When Ga2SiSe in I-42d, #122 is calculated with r²SCAN (remark: without LO-TO splitting), the top zone-centre optical mode is 411 cm-1.
We ran GAM on In5AlP4Sb2 in P3m1, #156 (-0.75% uniaxial strain along [1-100]) (remark: without LO-TO splitting) and found that its top zone-centre optical mode is 410 cm-1.
We ran GGA-PBEsol on Nb2W5 in R-3m, #166 (remark: without LO-TO splitting) and found that its top zone-centre optical mode is 260 cm-1.
We ran r²SCAN on Ti4Ni4In2BiSb in I-4 (-1.5% biaxial strain in the (001) plane) (remark: without LO-TO splitting) and found that its top zone-centre optical mode is 277 cm-1.
We ran GGA-PBEsol on Nb2TiMo in C2/m (remark: without LO-TO splitting) and found that its top zone-centre optical mode is 232 cm-1.
When LaLuNb2O8 in Cm, #8 (+2% biaxial strain in the (001) plane, other dimensions held) is calculated with GGA-PBEsol (remark: without LO-TO splitting), the top zone-centre optical mode is 847 cm-1.
When Pb2HfTiO6 in Imm2, #44 (at 4 GPa) is calculated with SevenNet-l3i5+D3(BJ) (machine-learned potential) (remark: without LO-TO splitting), the top zone-centre optical mode is 802 cm-1.
When anti-CdI2-type dititanium oxide (+2% uniaxial strain along [1-100], other dimensions held) is calculated with HSE (remark: without LO-TO splitting), the top zone-centre optical mode is 491 cm-1.
We ran GGA-PBEsol on Sr3TiAl2O9 in P-3m1 (+1% biaxial strain in the (0001) plane, other dimensions held) (remark: without LO-TO splitting) and found that its top zone-centre optical mode is 729 cm-1.
We ran GGA-PBEsol on Hf2FeCu in Fm-3m, #225 (remark: without LO-TO splitting) and found that its top zone-centre optical mode is 177 cm-1.
We ran CHGNet 0.3.0 (machine-learned potential) on Ruddlesden-Popper barium orthostannate (+1.5% shear strain between [001] and [100]) (remark: without LO-TO splitting) and found that its top zone-centre optical mode is 510 cm-1.
When BeAg2TiS4 in I-42m (-2% uniaxial strain along [100]) is calculated with PET-OMat-S (machine-learned potential) (remark: without LO-TO splitting), the top zone-centre optical mode is 471 cm-1.
When LaPtBi2 in P4/nmm is calculated with GGA-PBEsol (remark: without LO-TO splitting), the top zone-centre optical mode is 128 cm-1.
When TiMoGeC3 in P3m1 is calculated with PET-MAD-S 1.6 (machine-learned potential) (remark: without LO-TO splitting), the top zone-centre optical mode is 732 cm-1.
We ran MACE-MPA-0+D3(BJ) (machine-learned potential) on LiNbOsSi in F-43m, #216 (remark: without LO-TO splitting) and found that its top zone-centre optical mode is 512 cm-1.
We ran HSE on Ni3Sn in P63/mmc (+1.2% uniaxial strain along [1-100]) (remark: without LO-TO splitting) and found that its top zone-centre optical mode is 264 cm-1.
When AgAl4 in R-3m is calculated with HSE (remark: without LO-TO splitting), the top zone-centre optical mode is 331 cm-1.
We ran HSE on SnGeSi6 in Pmm2, #25 (+1.5% shear strain between [010] and [001]) (remark: without LO-TO splitting) and found that its top zone-centre optical mode is 495 cm-1.
We ran DFT-LDA on Bi4As2Se3 in P-3m1, #164 (remark: without LO-TO splitting) and found that its top zone-centre optical mode is 176 cm-1.
We ran GGA-PBEsol on HfAgZnIn in P4mm, #99 (remark: without LO-TO splitting) and found that its top zone-centre optical mode is 183 cm-1.
When Y3CoNi2 in P4/mmm, #123 is calculated with r²SCAN (remark: without LO-TO splitting), the top zone-centre optical mode is 188 cm-1.
We ran HISS on VCuAl2 in P4/mmm (remark: without LO-TO splitting) and found that its top zone-centre optical mode is 392 cm-1.
When Mg4TeSe3 in Pm-3m (+1% biaxial strain in the (111) plane) is calculated with PET-OMat-S (machine-learned potential) (remark: without LO-TO splitting), the top zone-centre optical mode is 254 cm-1.
When In5As4Sb in R3m is calculated with r²SCAN (remark: without LO-TO splitting), the top zone-centre optical mode is 223 cm-1.
When HgTe in F-43m (-1.5% biaxial strain in the (001) plane) is calculated with DFT-LDA (remark: without LO-TO splitting), the top zone-centre optical mode is 122 cm-1. Measurements on HgTe (zinc blende, F-43m) find a highest zone-centre phonon of 116 cm⁻¹ (film, 1.5 K, resonant Raman scattering).
We ran GGA-PBEsol on CdZn4S4Se in R3m, #160 (remark: without LO-TO splitting) and found that its top zone-centre optical mode is 332 cm-1.
We ran GGA-PBEsol on AuS2 in Pa-3, #205 (remark: without LO-TO splitting) and found that its top zone-centre optical mode is 509 cm-1.
We ran HSE on WV in Pm-3m, #221 (remark: without LO-TO splitting) and found that its top zone-centre optical mode is 290 cm-1.
We ran GGA-PBEsol on SrSnTe2 in Cm, #8 (remark: without LO-TO splitting) and found that its top zone-centre optical mode is 147 cm-1.
When Ta4W in R-3m, #166 (-3% uniaxial strain along [11-20]) is calculated with GGA-PBEsol (remark: without LO-TO splitting), the top zone-centre optical mode is 181 cm-1.
We ran r²SCAN on Nb4B2SnTe in P-6m2, #187 (+1.2% uniaxial strain along [11-20]) (remark: without LO-TO splitting) and found that its top zone-centre optical mode is 618 cm-1.
We ran GGA-PBEsol on Cs2GeF2Cl4 in I4/mmm (remark: without LO-TO splitting) and found that its top zone-centre optical mode is 572 cm-1.